Simulation summary

ordered NbGaGe0.5Si0.5 (Cmcm, No. 63) by r²SCAN -> calculated band gap 0.00 eV
Th3Te (Pbcm, No. 57) by GGA-PBEsol -> theoretical density 11.07 g/cm^3, formation energy with respect to competing phases 159 meV per atom, DOS(EF) 1.23 per eV per atom
Cu2Si2S5(100) (Cmc2_1, No. 36), against: water by HSE06, as a correction to r2SCAN+rVV10 -> HSE06 ionisation potential (IP) 5.81 eV, depth of the HSE06 conduction band minimum below the vacuum level 3.15 eV
Co10GeB3 (Fm-3m, No. 225) by r²SCAN -> maximum magnetic moment on an individual atom 1.65 Bohr magnetons, saturation magnetization 0.99 T, absolute DOS spin polarization at EF 73 %, ferromagnetic stabilization energy relative to the lowest competing magnetic order 54 meV per magnetic atom
ordered Mg0.75Cd0.25VF4(101) (Imm2, No. 44) by r2SCAN+U (remark: may be polar) -> E_surf 0.80 J/m2
LuMnVO4 (P4_122, No. 91) by r²SCAN -> modulus of elasticity in shear 58 GPa, elastic modulus 155 GPa
GaSbO4 (P2_12_12, No. 18) by HSE -> calculated band gap 3.41 eV
Fe8Sb2O15 (R32, No. 155) by r2SCAN+U -> enthalpy of formation -1.64 eV/atom
YBiTeO6 (P2_12_12_1, No. 19) by HSE -> magnetic moment 0.00 μ_B/atom
beta-GaS by the study of doping limits (r2SCAN+rVV10, against HSE06's band edges) -> p-type Fermi level limit above Ev -0.45 eV, n-type doping limit below the conduction band minimum -0.31 eV
OsP4 (P-1, No. 2) by r2SCAN+rVV10 -> average volume per atom 16.2 Å^3/atom
ScIr2O6 (P-31m, No. 162) by r²SCAN -> enthalpy of formation -1.60 eV/atom
Nb3Mo3TlIn2B6 (Immm, No. 71) by r2SCAN+rVV10 -> theoretical density 8.38 g/cm^3, formation energy with respect to competing phases 36 meV per atom, energy of cohesion 6.12 eV/atom, DOS(EF) 0.36 per eV per atom
PdCu5AlAs2 (R3m, No. 160) by r²SCAN -> average volume per atom 15.4 Å^3/atom
RbTa3Mo6Si18N36 (P-6, No. 174) by r²SCAN -> modulus of elasticity in shear 46 GPa, elastic modulus 114 GPa
Ti9W2O24 (C2, No. 5) by r2SCAN+rVV10 -> bulk elastic modulus 129 GPa
CaRhO3 (Pnma) by r²SCAN -> theoretical density 5.69 g/cm^3, formation energy with respect to competing phases -23 meV per atom, energy of cohesion 5.13 eV/atom, DOS(EF) 0.21 per eV per atom
Ti3BO (Pmn2_1, No. 31) by GGA-PBEsol -> bulk elastic modulus 195 GPa
K2MgCl4 (Fd-3m) by HSE -> calculated band gap 6.42 eV
Pb3CuRu4O14 (R-3m, No. 166) by r²SCAN -> average volume per atom 12.1 Å^3/atom
NaLi6Pb8Cl24 (C2) by HSE -> enthalpy of formation -1.42 eV/atom
Zn2SiO4 (R-3, No. 148) by r2SCAN+rVV10 -> average volume per atom 12.3 Å^3/atom; vs experimental value: volume = 12.42 Å³/atom (diffraction)
K2SrBr4 (Pbam) by r²SCAN -> modulus of elasticity in shear 7 GPa, elastic modulus 19 GPa
BaIrO3 (P6_3cm, No. 185) by r²SCAN -> elongation of the equilibrium crystal shape 2.36, equilibrium morphology flatness 1, percentage area of the main crystallographic form in the equilibrium habit 70 %, surface energy weighted by Wulff facet area fractions 0.71 J/m2, formation energy of a 5-nanometer particle -1.733 eV/atom, sphericity Ψ of the equilibrium particle shape 0.85
ScSbO4 (P2_1/c, No. 14) by G0W0@r2SCAN -> bandgap calculated with G0W0 4.69 eV
Na2SiO3 (Cmc2_1, No. 36) by HSE -> calculated band gap 5.69 eV
Ga2Si2O7 (P21/c) by a search for surface states (r2SCAN) (remark: may differ on a face or cut of like energy; a learned potential puts a cut that couldn't be used 0.24 J/m² lower) -> calculated band gap of the surface at the semilocal level 4.01 eV
Ta3VAsP3 (Pmm2) by GGA-PBEsol -> average volume per atom 15.2 Å^3/atom
Cs2BeI4 (P2_1/m, No. 11) by G0W0@r2SCAN -> bandgap calculated with G0W0 6.24 eV
Ni2O3(01-12) (R-3c, No. 167) by RPBE -> DFT (RPBE) adsorption energy for H* -1.08 eV, RPBE-calculated adsorption energy E_ads for OOH 3.93 eV, DFT-RPBE adsorption energy of atomic hydrogen minus that of OOH -5.02 eV
ordered Cs0.5K0.5InSbTe (P-1, No. 2) by r2SCAN+rVV10 -> modulus of elasticity in shear 8 GPa, elastic modulus 21 GPa
ErCl2 (P6_3/mmc, No. 194) by r2SCAN+D4 (remark: 4f moments left out) -> magnetic moment 0.00 μ_B/atom